Simulation summary

## C5Cl3MnO5Sn (P21/c), +1% biaxial strain parallel to (001)
r2SCAN+rVV10 results
lattice constant a: 13.94 Å
lattice constant b: 13.06 Å
lattice constant c: 12.71 Å
density: 2.432 g/cm³
mean distance to the nearest neighbour: 1.507 Å
shortest distance from Mn to its first shell of neighbours: 1.820 Å
expt.: C5Cl3MnO5Sn (P21/c): a = 14.1, b = 13.38, c = 13.27 Å (crystal structure determination, on the paper's own axes)

## Ge5SiC4 (Imm2)
vdW-DF3-opt2 results
density of states within about 0.2 eV of the Fermi level: 0.246 states/eV per atom

## Au6In2Bi (C2/m)
r2SCAN+SOC results
volume: 20 Å³ per atom

## V6WNb (P4/mmm)
OFR2 results
density of states within about 0.2 eV of the Fermi level: 1.662 states/eV per atom